Computed values

According to r2SCAN+rVV10, recoil-free γ-ray resonance absorption by iridium-193 in IrCo₃Te₈ in C2/m has a quadrupole splitting ΔEQ of Ir of 0.43 mm/s, a main component Vzz of the EFG tensor at Ir of 2.76 ×10²¹ V/m² and a η of the EFG at Ir of 0.11.
According to HSE06+SOC, mobile holes (h⁺) in gamma-In₂Se₃ has a peak τ-scaled power factor σS²/τ at 300 K under the constraint abs(S) ≥ 100 μV K⁻¹ of 5.1 ×10¹⁰ W/(m K² s).
According to DFT-r2SCAN, Ca2In on GaN(0001) has an interfacial energy γ of 0.56 J/m².
According to DFT-r2SCAN, Pd₂Ni₇Y₃ in R3̄m has a Curie transition temperature of 86 K, a spin stiffness D of 912 meV Å² and an exchange stiffness A of 3.0 pJ/m.
At the r2SCAN+rVV10 level, a film of tantalum nitride (101̄0) (P6̄2m) on Cu₃Al(100) (Pmmn) shows a work of separation W_sep of 3.17 J/m², a minimum interfacial distance of 2.00 Å and a V_CPD of -0.50 eV.
At the DFT-r2SCAN level, Ba3MgSi2O8 in P-3 (at 300 K) shows an anharmonic linewidth/frequency (heat-capacity-weighted, %) of 5.7.
According to HSE06+SOC, MgY₂Te₄ in C2/m has a zero-doping Seebeck coefficient at 600 K in the second most conductive principal direction of -53 uV/K.
At the r2SCAN+SOC level, mobile holes (h⁺) in Hg₅SeS₄ in P3m1 (remark: The undoped crystal's own electrons and holes change the coefficient by 10 μV/K or more up to 10¹⁹ per cm³ at 300 K, up to 10²⁰ at 600 K and up to 10²⁰ at 900 K, and the second set's often at heavier doping and lower temperature too. Those values, of which some even have their sign reversed, hang on the gap, and on giving electrons and holes the same relaxation time. r2SCAN can close a real gap) shows a peak τ-scaled power factor σS²/τ at 300 K under the constraint abs(S) ≥ 100 μV K⁻¹ of 2.2 ×10¹⁰ W/(m K² s) and a peak τ-scaled power factor σS²/τ at 600 K under the constraint abs(S) ≥ 100 μV K⁻¹ of 8.0 ×10¹⁰ W/(m K² s).
At the PBE0 level, alpha-Dy shows an a of 3.620 Å and a c lattice constant of 5.834 Å. Experiment gives Dy (P63/mmc) a = 3.584, c = 5.668 Å (49 K, diffraction).
At the DFT-HSE06 level, a native boron interstitial in NbCsB₂O₆ in Pmn2₁ shows an ε(3+/2+) − Ev of 3.29 eV.
According to r2SCAN+SOC, mobile holes (h⁺) in Ti₃Zr₂Pb₅O₁₅ in Pmm2 has a maximum power factor per unit relaxation time (PF/τ) at 300 K of 6.2 ×10¹⁰ W/(m K² s), a maximum power factor per unit relaxation time (PF/τ) at 600 K of 14 ×10¹⁰ W/(m K² s) and a maximum power factor per unit relaxation time (PF/τ) at 900 K of 28 ×10¹⁰ W/(m K² s).
According to r2SCAN with HSE06 band edges, interstitial Ge in SrGeO3 in P-1 (remark: further charges may be stable) has a classical NMP barrier (e⁻ capture, initial charge state +4) of 0.39 eV.
At the DFT-r2SCAN level, AlMn₅Ti₄ in P4/mmm shows a ΔE_hull of 54 meV per atom.
According to DFT-r2SCAN, IrRhMg₂O₈ in Cmmm has a √⟨u_a²⟩ of Ir at 298 K of 0.054 Å, an RMS atomic displacement (Ir, b axis, 298 K) of 0.056 Å, a square root of the c-axis mean-square displacement (MSD) of Ir at 298 K of 0.049 Å, a √⟨u_a²⟩ of O at 298 K of 0.076 Å, an RMS atomic displacement (O, b axis, 298 K) of 0.082 Å and a square root of the c-axis mean-square displacement (MSD) of O at 298 K of 0.070 Å.
At the DFT-r2SCAN level, Pt₂TiHfCa in I4̄m2 shows a main component Vzz of the EFG tensor at Pt of -20.7 ×10²¹ V/m² and a η of the EFG at Pt of 0.37.
At the DFT-r2SCAN level, AuAg₃Ba₃ in C2/m shows a main component Vzz of the EFG tensor at Au of 22.8 ×10²¹ V/m², a η of the EFG at Au of 0.18, an Au quadrupolar coupling magnitude of 301 MHz and a highest NQR transition frequency for Au of 151 MHz.